DFT results

We ran TASK on In2PAs (Pmc21) and found that its calculated band gap is 1.18 eV. We ran HSE06+D3(BJ) on monoclinic Al2IBr (No. 12) and found that its calculated band gap is 1.00 eV. We ran DFT-r2SCAN on orthorhombic intermetallic Ta4W3Al (No. 47) and found that its calculated band gap is 0.00 eV. When HgZnSe2 (Cm) (at 2 GPa) is calculated with MN12-SX, the calculated band gap is 0.92 eV. When Co3Cu (P4/mmm) is calculated with PBEsol+DMFT, the calculated band gap is 0.00 eV. We ran r2SCAN+SOC on rhombohedral potassium calcium indium bromide (KCa2InBr6) (No. 146) (in the KSr2InBr6 lattice) and found that its calculated band gap is 4.08 eV. We ran PBEsol0 on tetragonal cesium tellurate (Cs2TeO4) (No. 139) and found that its calculated band gap is 3.42 eV. We ran DFT-HSE06 on anatase (titanium dioxide) and found that its calculated band gap is 3.70 eV. Experimentally, it has a band gap of 3.2 eV (anatase, bulk). When tetragonal intermetallic LaAuZnGa2 (No. 119) is calculated with r2SCAN+D3(BJ)-ATM, the calculated band gap is 0.00 eV. When orthorhombic rubidium sodium titanium telluride (Rb2Na2TiTe4) (No. 21) is calculated with DFT-r2SCAN, the calculated band gap is 1.52 eV. When rhombohedral rubidium hydride (RbH) (No. 160) (in the CsH lattice) is calculated with DFT-r2SCAN, the calculated band gap is 3.27 eV. As measured, unstrained RbH (Fm-3m) has an optical gap of 4.91 eV (at an unstated temperature, by optical transmission). We ran optB88-vdW on monoclinic In4NSb2As (No. 8) and found that its calculated band gap is 0.00 eV. We ran DD-r2SCANH on rock-salt magnesium selenide (No. 225) and found that its calculated band gap is 3.26 eV. In experiments on MgSe (zinc blende, F-43m), the band gap is 4.05 eV (300 K). We ran DFT (LDA) on W3MoS4Te4 (P3m1) (-2% biaxial strain in the (0001) plane) and found that its calculated band gap is 0.00 eV. We ran DFT (LDA) on orthorhombic Cd2Zn3S2Se3 (No. 44) (under uniaxial strain of -2.25% in the [010] direction) and found that its calculated band gap is 0.78 eV. When orthorhombic SiSn (No. 69) is calculated with DFT-r2SCAN, the calculated band gap is 0.00 eV.